First-principles data

Q: What does HSE06 give for WC-type niobium nitride [P6̄m2, #187]?
A: The calculated Eg is 0.00 eV.
In the lab, NbN (δ, cubic, Fm-3m) shows a band gap of 0 eV (a metal, no gap).

Task: estimate the HSE06+D3(BJ) result for a freestanding sheet of Nb₂Mo₃Se₁₀ [Cm, #8] (1L).
Answer: calculated Eg 0.54 eV

Task: estimate the PBEsol result for Hf₃NiO [Cmcm, #63].
Answer: calculated Eg 0.00 eV

Q: What does evGW0@r²SCAN give for strontium thioaluminate [Cccm, #66]?
A: The calculated Eg is 5.76 eV.

Task: estimate the HSE06 result for the (100) surface of Pt8In [I4/mmm] (8.4 Å film).
Answer: calculated Eg 0.00 eV

Task: estimate the GW (G0W0 from r²SCAN) result for Ag2TeI6 [P-31m].
Answer: calculated Eg 2.36 eV

Task: estimate the HSE06 result for Li₄Sr₄AsP₃ [Pm, #6].
Answer: calculated Eg 1.83 eV

Q: What does HSE06 give for the (110) surface of Mg3ZnAl [C2/m] (8.3 Å film)?
A: The calculated Eg is 0.00 eV.

Task: estimate the HSE06 result for the (010) surface of Sc2InAl2N5 [Imm2] (6.6 Å film).
Answer: calculated Eg 2.70 eV

Q: What does PBEsol give for the (100) surface plane of IrNiSi [P4/nmm, #129] (film thickness 12.2 Å)?
A: The calculated Eg is 0.00 eV.

Task: estimate the HISS+SOC result for InGa3P3Sb [P3m1].
Answer: calculated Eg 0.28 eV

Task: estimate the r²SCAN result for the (001) surface plane of tantalum dioxide [P2₁/c, #14] (film thickness 5.1 Å).
Answer: calculated Eg 1.09 eV
Experiment gives TaO2 (P42/mnm) a band gap of 0.3 eV (film, spectroscopic ellipsometry).

Task: estimate the rVV10 result for MgYPt₂ [P4/mmm, #123].
Answer: calculated Eg 0.00 eV

Task: estimate the HSE06 result for the (100) surface plane of Cd₃Zn₂Te₅ [I4̄m2, #119] (film thickness 4.5 Å).
Answer: calculated Eg 2.81 eV
Experiment gives Zn0.40Cd0.60Te (alloy, F-43m) a band gap of 1.84 eV (film, 4.5 K, exciton photoluminescence plus binding energy).

Q: What does BLYP give for Ni₄GeSi [Pmn2₁, #31]?
A: The calculated Eg is 0.00 eV.

Q: What does HSE06 give for NaCaCoH₆ [F4̄3m, #216]?
A: The calculated Eg is 4.49 eV.

Task: estimate the HSE03 result for YScTa₂Ir₄Sb₄ [Pm, #6].
Answer: calculated Eg 1.21 eV

Q: What does HSE06+D3(BJ) give for a sheet of NiI3 [R-3] (1 layer)?
A: The calculated Eg is 0.00 eV.

Task: estimate the HSE06 result for the (010) surface plane of scandium(III) selenide [P2₁/m, #11] (film thickness 7.6 Å).
Answer: calculated Eg 2.44 eV
Experimentally, bulk Sc2Se3 (Fddd) has a band gap of 2.13 eV.

Q: What does HSE06 give for Cd2OS [Cmc21]?
A: The calculated Eg is 1.04 eV.

Task: estimate the TASK result for beta-PbO [Pbcm].
Answer: calculated Eg 3.34 eV
Experiment gives it a band gap of 2.7 eV (β-PbO massicot, orthorhombic).

Task: estimate the PBEsol result for a thin (001)-oriented layer of MgLa₃Al (t_film ≈ 11 Å, surface ∥ parent {110}_tet, Lu replacing the outermost La).
Answer: calculated Eg 0.00 eV

Task: estimate the HISS result for the (101̄0) surface plane of Y₄Ag₂ZnAl [R3̄m, #166] (film thickness 5.8 Å).
Answer: calculated Eg 0.00 eV

Q: What does HSE06 give for HfWSi2C4 [P3m1]?
A: The calculated Eg is 0.00 eV.